DFT results

[DFT-LDA] GaAl2B2P5 in Cm, +4.5% uniaxial strain along [010], other dimensions held: strain energy E_s = 18.91 meV per atom, stress along the uniaxial loading direction (positive for tension) = 8.000 GPa
[DFT (r2SCAN)] β-TaNO in P21/c, -0.8% biaxial strain in the (010) plane: calculated minimum vertical band gap = 2.460 eV [measured: unstrained TaNO (P21/c): smallest direct gap 2.67 eV (powder, optical)]
[DFT (PBEsol)] BeNaP in P4/nmm: isotropically averaged refractive index n(λ → ∞) = 2.750
[SevenNet-0 (machine-learned potential)] Ga4NAs3 in Amm2 (remark: without LO-TO splitting): highest-frequency Γ mode without LO–TO splitting = 369 cm⁻¹
[DFT (PBEsol)] CdPb6STe6 in R3m, -1.5% biaxial strain in the (0001) plane: minimum optical phonon frequency ω_min at the Γ point (imaginary modes negative) = 24.18 cm⁻¹
[DFT (PBEsol)] FeCu5Pt2 in I4/mmm (remark: not the ground state): bulk modulus B = 200 GPa
[hybrid DFT (HSE06)] In5N2P2As in R3m, +2.4% biaxial strain in the (0001) plane, other dimensions held: DOS within ~0.2 eV of E_F = 0.057 states/eV per atom, strain energy E_s = 13.26 meV per atom, average in-plane stress (σ_xx + σ_yy)/2 (tensile > 0) = 3.856 GPa
[HISS] Fe2CuIO6 in R3: calculated VBM–CBM gap = 3.3 eV
[PET-OMat-S (machine-learned potential)] Hf3N4 in R-3m: formation energy from the elements = -1.7 eV/atom
[HSEsol] TaVP2 in P-3m1, on the lattice of VWP2: calculated VBM–CBM gap = 0.0 eV
[HSE12s] Sr4GeS5 in I4, at 1 GPa: calculated VBM–CBM gap = 3.0 eV
[MACE-MPA-0 (machine-learned potential)] V2WZr in Fm-3m: volume = 16 Å3/atom
[HSEsol+SOC] GeTe2 in P21/c: calculated VBM–CBM gap = 0.3 eV [measured: GeTe2 (amorphous): optical gap 0.85 eV (film, as-deposited by vacuum evaporation, Tauc plot)]
[hybrid DFT (HSE06)] Lu2SiS in R-3m: volume = 22 Å3/atom
[DFT (r2SCAN)] Ba2SrPbTe3S in Pm: formation energy from the elements = -1.7 eV/atom
[rev-vdW-DF2] Bi2S2Se in C2/m: volume = 28 Å3/atom
[DFT (r2SCAN)] Pt in Fm-3m: a-axis length = 3.940 Å, density ρ = 21.18 g/cm^3, average nearest-neighbour interatomic distance = 2.786 Å, distance from platinum to the closest atom in its first coordination shell = 2.786 Å, longest Pt–X distance (X = first-shell neighbor) = 2.786 Å [measured: a = 3.92 Å (cubic), density 21450 kg/m³ (cubic, 293 K)]
[DFT (PBEsol)] CdAgPt2In2 in P-4m2: bulk modulus B = 107 GPa
[hybrid DFT (HSE06)] BiIr2Zr2Sb in P-4m2 (remark: without LO-TO splitting): highest-frequency Γ mode without LO–TO splitting = 232 cm⁻¹
[DD-r2SCANH] cubic Si3N4, +4.5% uniaxial strain along [111], other dimensions held: calculated VBM–CBM gap = 4.9 eV [measured: unstrained Si3N4 (γ, spinel, Fd-3m): band gap 5.05 eV (direct)]
[PBEsol on HSE06 bands + spin-orbit coupling] SiC in P42/mnm, +0.8% biaxial strain in the (001) plane (remark: doubtful): μ_e,⊥(300 K) along the strain-plane normal = 1168 cm2/V·s, directionally averaged hole mobility at room temperature = 359.5 cm2/V·s, 300 K average hole mobility in the plane of the applied strain = 480.9 cm2/V·s, 300 K hole mobility in the direction normal to the strained plane = 116.7 cm2/V·s [measured: unstrained SiC (4-layer polytype, P63mc): electron mobility 900 cm²/(V s) (300 K, handbook's upper value for pure samples); unstrained SiC (phase not stated): hole mobility 40 cm²/(V s) (single crystal, 300 K)]
[DD-r2SCANH] WSc5YO12 in P1, +1% biaxial strain in the (001) plane: calculated minimum vertical band gap = 5.458 eV
[MACE-MPA-0+D3(BJ) (machine-learned potential)] SbSBr in C2/m, at 8 GPa: volume = 22 Å3/atom [measured: SbSBr (Pnma) at ambient pressure: volume 26.75 Å³/atom (diffraction)]
[HSEsol] Ti in P6/mmm, +0.75% uniaxial strain along [0001]: volume = 17 Å3/atom [measured: unstrained Ti (P63/mmc): volume 17.64 Å³/atom (diffraction)]
[hybrid DFT (HSE06)] SnNbTiHf in P4mm: DOS within ~0.2 eV of E_F = 0.453 states/eV per atom, average v_F = 5.083 10⁵ m/s, Voigt–Reuss–Hill shear modulus = 58.74 GPa, E_VRH = 153.5 GPa, stiffness matrix element C11 = 181.7 GPa, stiffness matrix element C12 = 119.5 GPa
[PET-OMat-S (machine-learned potential)] Ni2NbMg in P4/mmm: bulk modulus B = 116 GPa
[optPBE-vdW] ordered Mg0.5Zn0.5Se in R3m, -1.5% biaxial strain in the (0001) plane: calculated VBM–CBM gap = 1.6 eV
[DFT (PBEsol)] GaZnAgSr in R3m (remark: doubtful): c-axis unscreened plasma energy = 3.069 eV, ρ_0λ along c = 33.31 10⁻¹⁶ Ω m²
[DFT (PBEsol)] MoZrN2 in Amm2: formation energy from the elements = -1.1 eV/atom
[DFT (PBEsol)] Fe2Mn4GeSi in P-4m2 (remark: doubtful): minimum optical phonon frequency ω_min at the Γ point (imaginary modes negative) = 155.8 cm⁻¹
[SCAN] BaAsSi in P-6m2: volume = 28 Å3/atom
[SG4] Al4GaN2P3 in I-4m2, +0.8% biaxial strain in the (001) plane: minimum optical phonon frequency ω_min at the Γ point (imaginary modes negative) = 84.63 cm⁻¹